formula & space group & system & method & remark & result & experiment \\
\hline
Sr$_{2}$IrH$_{5}$ & No. 107 & - & GW (G0W0@HSE06) & - & calculated min. direct gap 1.861 eV & - \\
VIrCo & No. 194 & +1.5% biaxial strain in the (0001) plane & GGA-PBEsol & - & DOS within ~0.2 eV of E$_{F}$ 0.706 states/eV per atom; total energy per atom referenced to zero strain 11.09 meV atom⁻¹; mean in-plane normal stress in the tension-positive convention 9.436 GPa & - \\
Pt$_{2}$Cu$_{3}$Ni$_{3}$ & No. 69 & - & MACE-MPA-0 (machine-learned potential) & - & E$_{form}$ -0.06 eV atom⁻¹ & - \\
PtCuAsS$_{2}$ & No. 36 & - & GGA-PBEsol & - & volume per atom 17.1 Å³/atom & volume = 17.45 Å³/atom (diffraction) \\
ordered Cs$_{0.5}$Rb$_{0.5}$CdSb & No. 99 & - & GGA-PBEsol & - & softest optical mode frequency at q = 0 (negative if unstable) 23.70 cm-1 & - \\
LaLu$_{3}$O$_{6}$ & No. 146 & on the lattice of LaY3O6 & DSH & - & calculated E$_{gap}$ 6.78 eV & - \\
L13 Pt$_{3}$Cu & - & - & GGA-PBEsol & - & resistivity ρ at 300 K 5.5 micro-ohm cm & - \\
Cu$_{2}$Al & No. 129 & - & HSE06 hybrid DFT & - & DOS within ~0.2 eV of E$_{F}$ 0.286 states/eV per atom & - \\
ZnRhF$_{6}$ & No. 148 & +0.8% biaxial strain in the (0001) plane & GGA-PBEsol & - & magnetization M 0.12 Bohr magnetons per atom & - \\
ordered Ba$_{0.25}$Sr$_{0.75}$S & No. 123 & - & rSCAN & - & E$_{form}$ -2.42 eV atom⁻¹ & - \\
Ni$_{3}$Au$_{3}$Pd$_{2}$ & No. 21 & - & PET-OMat-S (machine-learned potential) & - & bulk modulus B 163 GPa & - \\
Hf$_{3}$NbN$_{4}$ & No. 47 & - & MACE-MPA-0 (machine-learned potential) & - & VRH shear modulus G 114.2 GPa; VRH-averaged elastic modulus E 300.8 GPa; Hill-averaged Poisson ratio 0.316; longitudinal sound speed in the polycrystalline material 5.882 km s⁻¹; aggregate shear-wave velocity V$_{S}$ 3.048 km s⁻¹; Debye characteristic temperature from elastic data 449.3 K & - \\
AgBiO$_{2}$ & No. 12 & - & PBEsol+D3(BJ) & - & calculated E$_{gap}$ 1.35 eV & - \\
Al$_{3}$P$_{2}$As & No. 21 & - & r2SCAN meta-GGA & - & electron band mass 0.31 m_0 & - \\
ordered In$_{0.2}$Ga$_{0.6}$Al$_{0.2}$N & No. 160 & -0.8% biaxial strain in the (0001) plane & r2SCAN meta-GGA & - & volume per atom 11.8 Å³/atom & - \\
TiPdZnIn & No. 216 & - & PET-OMat-S (machine-learned potential) & - & volume per atom 16.9 Å³/atom & - \\
Ga3BP4 & R3m & +2% uniaxial strain along [0001], other dimensions held & r2SCAN meta-GGA & - & total energy per atom referenced to zero strain 5.047 meV atom⁻¹; uniaxial normal stress (compression negative) 4.395 GPa & - \\
Ca$_{6}$TiO$_{8}$ & No. 225 & - & HSE06+BSE & - & E$_{B}$ of the lowest-lying direct exciton 1.590 eV; optical gap (lowest bright exciton) 3.734 eV; n$_{BSE}$(589 nm) 1.962 & - \\
dhcp Pd & - & -1.6% uniaxial strain along [11-20] & GFN1-xTB (tight binding) & - & volume per atom 15.9 Å³/atom & unstrained Pd (Fm-3m): volume = 14.75 Å³/atom (diffraction) \\
Heusler TiRu2Ga & Fm-3m & - & GGA-PBEsol & - & softest optical mode frequency at q = 0 (negative if unstable) 185.9 cm-1 & - \\
MgSnO$_{3}$ & No. 63 & - & r2SCAN meta-GGA & - & volume per atom 10.8 Å³/atom & - \\
BaCaLaNbO6 & Cm & - & SevenNet-l3i5+D3(BJ) (machine-learned potential) & - & highest zone-center phonon frequency of the computed cell 730.0 cm-1 & - \\
ordered In$_{0.2}$Ga$_{0.4}$Al$_{0.4}$P & No. 119 & - & r2SCAN meta-GGA & - & E$_{form}$ -0.56 eV atom⁻¹ & - \\
Ta$_{5}$Ru & No. 12 & -1.5% uniaxial strain along [010] & r2SCAN meta-GGA & - & softest optical mode frequency at q = 0 (negative if unstable) 120.1 cm-1 & - \\
Mg$_{3}$Cu$_{2}$In & No. 123 & - & r2SCAN meta-GGA & - & E$_{form}$ -0.08 eV atom⁻¹ & - \\
HfZnAl2 & Cmmm & - & r²SCAN+rVV10 & - & DOS within ~0.4 eV of E$_{F}$ 0.247 states/eV per atom & - \\
Pd$_{3}$Cd & No. 221 & - & mTASK & doubtful & ⟨v$_{F}$⟩ 3.641 10⁵ m/s & - \\
Zr$_{6}$HfAl & No. 187 & on the lattice of Ti6HfAl & rev-vdW-DF2 & - & DOS within ~0.2 eV of E$_{F}$ 0.593 states/eV per atom & - \\
ordered SnSe$_{0.8}$Te$_{0.2}$ & No. 166 & - & r2SCAN meta-GGA & - & softest optical mode frequency at q = 0 (negative if unstable) -53.34 cm-1 & - \\
ordered W$_{0.5}$Mo$_{0.5}$Rh & No. 47 & - & PET-OMat-S (machine-learned potential) & - & softest optical mode frequency at q = 0 (negative if unstable) 106.8 cm-1 & - \\
YScCu & I4mm & - & HSE06 hybrid DFT & - & Debye characteristic temperature from elastic data 322.0 K & - \\
ordered Hf$_{2.5}$Ti$_{0.5}$MoGa$_{2}$ & No. 8 & - & GGA-PBEsol & - & bulk modulus B 145 GPa & - \\